Calculated properties

According to SevenNet-0 (machine-learned potential), Sc2OS2 [P4/nmm] has a volume per atom of 17.5 Å^3/atom.
At the HISS level, β-GaCo (at 15 GPa) shows a volume per atom of 10.5 Å^3/atom. When GaCo (Pm-3m) at ambient pressure is measured, the volume is 11.98 Å³/atom (diffraction).
At the HSE12s level, Pd2LaSbAs [P4/nmm] shows a volume per atom of 21.1 Å^3/atom.
According to PBEsol, Ba2AgLiTe2F2 [P-4m2] has a volume per atom of 23.8 Å^3/atom.
According to r2SCAN, Sn6Ni3CoY [Cm] (-3% biaxial strain in the (001) plane) has a volume per atom of 19.0 Å^3/atom.
At the r2SCAN level, NiPtIr2 [P4/mmm] shows a volume per atom of 13.5 Å^3/atom.
At the PET-MAD-S 1.6+D3(BJ) (machine-learned potential) level, C2H9N4O4As [Cc] shows a volume per atom of 9.1 Å^3/atom.
At the r2SCAN level, Ti6InSn [Pmm2] shows a volume per atom of 18.0 Å^3/atom.
At the PET-OMat-S (machine-learned potential) level, Mn2YbGe2 [I4/mmm] (-0.8% biaxial strain in the (001) plane) (remark: not the ground state) shows a volume per atom of 16.2 Å^3/atom. Measurements on unstrained Mn2YbGe2 (I4/mmm) find a volume of 17.89 Å³/atom (diffraction).
At the r2SCAN level, ScGaH4F2 [I4/mmm] shows a volume per atom of 13.2 Å^3/atom.
According to r2SCAN, B20 manganese monogermanide (+1% biaxial strain in the (111) plane) (remark: doubtful) has a volume per atom of 14.0 Å^3/atom.
According to r2SCAN+rVV10, MoMn2SeTe5 [Cm] (remark: doubtful) has a volume per atom of 25.9 Å^3/atom.
According to PBEsol, In6P2AsSb3 [P3m1] has a volume per atom of 30.3 Å^3/atom.
According to SevenNet-0 (machine-learned potential), CuW6Ta [P4/mmm] has a volume per atom of 15.9 Å^3/atom.
At the rev-vdW-DF2 level, SnGeTe3 [P-31m] shows a volume per atom of 31.6 Å^3/atom.
At the BEEF-vdW level, Cd2Hg3Se5 [R3m] shows a volume per atom of 31.4 Å^3/atom.